Computed values

Crystal	Space group	System	Method	Remark	Result	experiment
SrScSn	P4/nmm	-	PET-OMAD-S (machine-learned potential)	without LO-TO splitting	highest zone-center phonon frequency 205 cm-1	-
TiNbGe	I4/mmm	-	optB88-vdW	-	formation energy -0.49 eV/atom	-
TiMoRu<sub>3</sub>Co<sub>3</sub>	P-4m2	-	GGA-PBEsol	-	formation energy -0.13 eV/atom	-
AgIn<sub>2</sub>AsTe<sub>2</sub>	I-4m2	-	HSE12s	without LO-TO splitting	highest zone-center phonon frequency 211 cm-1	-
Cs<sub>2</sub>NaIrCl<sub>6</sub>	Fm-3m	-	vdW-DF3-opt2	-	volume 26.7 Å³/atom	-
CsBr<sub>2</sub>	C2/m	-	HSE	-	volume 48.5 Å³/atom	-
RuPt2AuAl2	P-4m2	-	PET-MAD-S 1.6 (machine-learned potential)	without LO-TO splitting	highest zone-center phonon frequency 344 cm-1	-
monoclinic WO3	P21/c	-	GGA-PBEsol	doubtful: this method may have relaxed the cell to another structure than the given one	lattice constant c 10.78 Å; β of the conventional cell 134.8 °; shortest distance from W to its first shell of neighbours 1.788 Å; longest distance from W to its first shell of neighbours 2.072 Å	a = 7.297, b = 7.528, c = 7.68 Å (monoclinic, powder, P21/n setting, XRD Rietveld refinement, on the paper's own axes)
In<sub>7</sub>AlP<sub>8</sub>	F-43m	at the lattice parameters of In<sub>7</sub>AlAs<sub>8</sub>	M06-HF	-	calculated smallest direct gap 5.264 eV	-
CuZrP2	P4/nmm	-	MACE-MPA-0 (machine-learned potential)	-	formation energy -0.79 eV/atom	-
GaAl<sub>4</sub>Sb<sub>5</sub>	I-4	-	GGA-PBEsol	-	elastic constant C13 39.79 GPa; elastic constant C33 80.78 GPa; elastic constant C44 37.46 GPa; Poisson's ratio (Hill average) 0.268; Vickers hardness (empirical estimate) 4.440 GPa; longitudinal speed of sound in a polycrystal 4.540 km/s	-
HfAgCu	I4mm	-	BEEF-vdW	-	elastic constant C13 99.34 GPa; elastic constant C33 158.3 GPa; elastic constant C44 55.55 GPa; Poisson's ratio (Hill average) 0.390	-
Ga3BP4	R3m	-1% uniaxial strain along [0001]	DD-r2SCANH	-	calculated band gap 1.54 eV	-
V<sub>2</sub>ZnCu	P4mm	at the lattice parameters of V<sub>2</sub>AuCu	GGA-PBEsol	-	density of states within about 0.2 eV of the Fermi level 1.020 states/eV per atom; mean Fermi velocity 3.205 10⁵ m/s; Drude plasma energy (mean over directions) 4.869 eV; Drude plasma energy (in the basal plane) 5.529 eV; Drude plasma energy (along c) 3.162 eV; resistivity times mean free path, ρλ (mean over directions) 7.742 10⁻¹⁶ Ω m²	-
O	P4<sub>2</sub>/mnm	P = 4.5 GPa	HSE06+D3	-	lattice constant c 3.179 Å; density 1.994 g/cm³	O2 (solid) at ambient pressure: density = 1.33 g/cm³ (55 K, from structural data)
Sr<sub>3</sub>Ga<sub>2</sub>SnGe	Imm2	-	HSE	without LO-TO splitting	highest zone-center phonon frequency 255 cm-1	-